{"compound": "Cd3PrP3", "space_group": "P6_3/mmc", "method": "DFT (r2SCAN)", "remark": "4f moments left out", "magnetic moment [μB/atom]": 0.0}
{"compound": "VDyO4", "space_group": "I4_1/amd", "experimental value": "optical gap 3.72 eV (roughly, at an unstated temperature, by diffuse reflectance, on a polycrystal)", "method": "DFT-PBEsol", "remark": "4f levels left out", "calculated E_gap [eV]": 2.9}
{"compound": "ZrN-gated HfO2/SiO2 (t_HfO2 = 2.3 nm, t_SiO2 = 0.7 nm, Ti ×1 and Zr ×1 in cap plane, V_O ×3 in O plane, vacancy ×4 in contact plane, O ×3 in 2nd plane)", "method": "Our DFT code (LDA)", "threshold voltage (Vt) [V]": -0.0362, "log10 of the gate leakage current density [A/cm²]": -4.54, "gate effective work function [eV]": 4.18, "separation work [J m⁻²]": 6.43}
{"compound": "GaSb with 10^20.17 zinc dopant atoms per cubic centimetre, synthesized at 700 °C with the anion share set to 0.9", "method": "VASP (PBEsol with hybrid band edges)", "decimal logarithm of the hole number density per cubic centimetre": 20.17, "base-10 logarithm of the compensating charge per cubic centimeter": 17.8, "supersaturation in energy terms [eV]": -0.193}
{"compound": "Ga3InAs2Sb2 at +2% strain", "method": "HSE with spin-orbit coupling, exact exchange interpolated by composition", "energy offset of the lowest satellite valley (X or L) [eV]": 0.220}
{"compound": "Rh11Ce4Ba2", "space_group": "P-3m1", "system": "(0001) slab", "method": "DFT-PBE", "specific surface energy [J m⁻²]": 0.1}
{"compound": "LaPdGe", "space_group": "P4/nmm", "method": "DFT (r2SCAN)", "D_calc [g/cm^3]": 7.67, "crystal binding energy relative to isolated atoms [eV atom⁻¹]": 4.83, "electronic density of states at the Fermi level N(E_F) [per eV per atom]": 0.961}
{"compound": "AlCuTeSe", "space_group": "I2_12_12_1", "system": "(101) slab", "method": "r²SCAN+rVV10", "semilocal IP [eV]": 5.20, "electron affinity χ from a semilocal functional [eV]": 3.92}
{"compound": "Ca3O(OH)4", "space_group": "R-3m", "method": "vdW-DF-cx", "magnetic moment [μB/atom]": 0.0}
{"compound": "PtBa2H6", "space_group": "I4/mmm", "method": "DFT (r2SCAN)", "ΔE_f [eV atom⁻¹]": -0.6}
{"compound": "Sr in GaN", "method": "VASP (PBE+U)", "trap energy E_T − E_V [eV]": 0.9905, "nonradiative hole capture barrier [eV]": 0.154, "base-10 logarithm of the hole capture coefficient [cm³/s]": -7.11, "E_em [eV]": 1.82}
{"compound": "TlF", "space_group": "P4/nmm", "experimental value": "volume 21.91 Å³/atom (diffraction)", "method": "r²SCAN+rVV10", "cell volume per atom [Å³ per atom]": 20}
{"compound": "PtScLa", "space_group": "I4/mmm", "method": "BEEF-vdW", "magnetic moment [μB/atom]": 0.0}
{"compound": "BeTl2Se2", "space_group": "Ibam", "method": "HSE06+D3", "calculated E_gap [eV]": 1.3}
{"compound": "Ge in Si(001) at −2% strain under Se at Δμ = −0.17 eV", "method": "DFT (r2SCAN)", "surface energy σ [J m⁻²]": 0.512, "chemical potential Δμ at clearing [eV]": -1.01, "phase-boundary distance [eV]": 0.84, "segregation energy ΔE_seg [eV]": -0.0128}
{"compound": "PbRhTb", "space_group": "P-62m", "method": "DFT (r2SCAN)", "remark": "4f moments left out", "magnetic moment [μB/atom]": 0.0}
{"compound": "MnBi2O6", "space_group": "P312", "method": "r²SCAN+U", "magnetic moment [μB/atom]": 0.0}
{"compound": "ThGeI6", "space_group": "P-31c", "method": "r²SCAN+rVV10", "magnetic moment [μB/atom]": 0.0}
{"compound": "BeSr2Br6", "space_group": "C2", "method": "r²SCAN+rVV10", "cell volume per atom [Å³ per atom]": 30}
{"compound": "PbGeO3", "space_group": "P2_1/c", "experimental value": "PbGeO3 (phase not stated): density 6.54 g/cm³ (single crystal)", "method": "r²SCAN+rVV10", "D_calc [g/cm^3]": 6.84, "crystal binding energy relative to isolated atoms [eV atom⁻¹]": 4.78}
{"compound": "LiBa3Pd6Ag2", "space_group": "R-3m", "system": "no spin", "method": "DFT (r2SCAN)", "ΔE_f [eV atom⁻¹]": -0.5}
{"compound": "RuLaKSi", "space_group": "P4/nmm", "method": "r²SCAN+rVV10", "ΔE_f [eV atom⁻¹]": -0.6}
{"compound": "KGdO2", "space_group": "R-3m", "method": "DFT (r2SCAN)", "calculated E_gap [eV]": 4.2}
{"compound": "RhPb2", "space_group": "I4/mcm", "method": "DFT (r2SCAN)", "D_calc [g/cm^3]": 12.92, "ΔE vs. competing phases [meV/atom]": 12, "crystal binding energy relative to isolated atoms [eV atom⁻¹]": 3.80, "electronic density of states at the Fermi level N(E_F) [per eV per atom]": 0.49}